Computed values

Crystal & Space group & System & Theory & Remark & Result & measured \\
\hline
tetragonal SRO327 (Sr$_3$Ru$_2$O$_7$) & I4/mmm, no. 139 & - & AM05 & - & DOS within ~0.4 eV of E$_F$ 0.534 states/eV per atom; spin polarization near E$_F$ -9.23 %; max. atomic spin moment m$_s$ 0.765 μB & - \\
monoclinic ordered PbGeS$_{1.5}$Se$_{1.5}$ & C2/m, no. 12 & - & LDA & - & DOS within ~0.2 eV of E$_F$ 0.421 states/eV per atom & - \\
monoclinic Au1 Bi2 Pd1 Sn6 & P2, no. 3 & +2.4% (100) biaxial strain & LAK & doubtful & DOS within ~0.2 eV of E$_F$ 0.338 states/eV per atom & - \\
rutile nickel difluoride & - & - & GGA-PBEsol & doubtful & calculated E$_g$ 0.0 eV & band gap 9.0 eV \\
calcite-type scandium orthoborate & R$\bar{3}$c, no. 167 & +1.2% (0001) biaxial strain & GGA-PBE & - & volume 10 Å³ per atom & unstrained ScBO3 (R-3c): volume 9.93 Å³/atom (diffraction) \\
tetragonal Ag1 Cl2 Cu1 & P4/mmm, no. 123 & - & GGA-PBE & doubtful: the gap is so narrow that the bands may be crossed or inverted & calculated E$_g$ 0.0 eV & - \\
B2 ZrRu & - & - & LDA+SOC & - & DOS within ~0.2 eV of E$_F$ 0.308 states/eV per atom; Fermi-surface average of v$_F$ 6.263 10⁵ m/s & - \\
trigonal As1 O6 Pb1 Sb1 & P312, no. 149 & -1% (0001) biaxial strain & PET-MAD-S 1.6 (machine-learned potential) & - & volume 14 Å³ per atom & - \\
TiNiSi4 & R-3m & - & GGA-PBE & - & DOS within ~0.2 eV of E$_F$ 0.355 states/eV per atom & - \\
HfZrSSe3 & P3m1 & +1.5% biaxial strain in the (0001) plane, other dimensions held & r²SCAN & - & calculated minimum direct band gap 1.233 eV & - \\
arsenic(III) selenide (As$_2$Se$_3$) & - & nanosheet & HSE06@PBE & - & electron affinity (EA) 4.3 eV & - \\
CuAu-ordered InGaP2 & P-4m2 & - & PET-OMat-S (machine-learned potential) & - & VRH shear modulus G 37.22 GPa; Young's modulus (Voigt–Reuss–Hill average) 94.21 GPa; C11 123.1 GPa; C12 27.20 GPa; C13 49.80 GPa; C33 103.5 GPa & - \\
NaPF6 & Fm-3m & - & GGA-PBEsol & - & Poisson's ratio (Voigt–Reuss–Hill average) 0.317; polycrystalline longitudinal sound velocity 3.888 km s⁻¹; isotropic aggregate V$_S$ 2.011 km s⁻¹; elastic Debye temperature θ$_D$ 270.4 K & - \\
S1 Se1 Sn1 & - & nanosheet & PBE+D3(BJ) & - & ionization potential (IP) 6.1 eV & - \\
monoclinic Re1 S3 Se1 W1 & Cm, no. 8 & - & r²SCAN+rVV10 & doubtful: it includes the strain energy of another functional's geometry & formation energy -0.6 eV/atom & - \\
rock-salt VN & Fm-3m & - & GGA-PBE & - & crystal density 6.178 g/cc; mean NN distance 2.059 Å; unit-cell edge length a 4.118 Å; average of the 6 shortest interatomic distances from the V site 2.059 Å & density 6.13 g/cm³ (298 K), a = 4.136 Å (fcc metal lattice, 298 K) \\
Hg3Bi2S2Cl8 & C2/m & - & r²SCAN+D3(BJ) & - & unit-cell edge length a 13.03 Å; lattice constant b 7.426 Å; lattice constant c 9.290 Å; crystal density 5.681 g/cc; mean NN distance 2.588 Å; β (conventional cell) 117.2 degrees & a = 12.938, b = 7.383, c = 9.261 Å (on the paper's own axes); Hg3Bi2S2Cl8 (monoclinic): density 5.744 g/cm³ (X-ray density) \\
rhombohedral zinc silicon nitride (ZnSiN$_2$) & R3m, no. 160 & +1.5% (0001) biaxial strain & PBE0@PBE & - & calculated E$_g$ 2.6 eV & - \\
CuAgAl2Se4 & I-4 & +2% biaxial strain in the (001) plane, other dimensions held & GGA-PBEsol & - & calculated E$_g$ 0.7 eV & - \\
cubic perovskite strontium tin oxide & - & pressure: 2.5 GPa & HSE06@PBE & - & calculated E$_g$ 3.3 eV & SrSnO3 (perovskite, Pnma) at ambient pressure: optical gap 4.06 eV \\
orthorhombic ordered In$_{0.6}$Ga$_{0.4}$Sb$_{0.6}$As$_{0.4}$ & Imm2, no. 44 & - & PET-OMAD-S (machine-learned potential) & - & lowest zone-center optical phonon frequency (negative if imaginary) 36.22 cm-1 & - \\
Ga2AlNAs2 & Cm & - & r²SCAN & - & volume 18 Å³ per atom & - \\
3R-molybdenum(IV) sulfide & R3m, no. 160 & under uniaxial strain of +1.6% in the [11$\bar{2}$0] direction & LDA & - & calculated E$_g$ 0.7 eV & - \\
trigonal S4 Sn1 Ti1 & P$\bar{3}$m1, no. 164 & +1.6% (0001) biaxial strain & LDA & without LO-TO splitting & highest Γ-point phonon frequency 363 cm-1 & - \\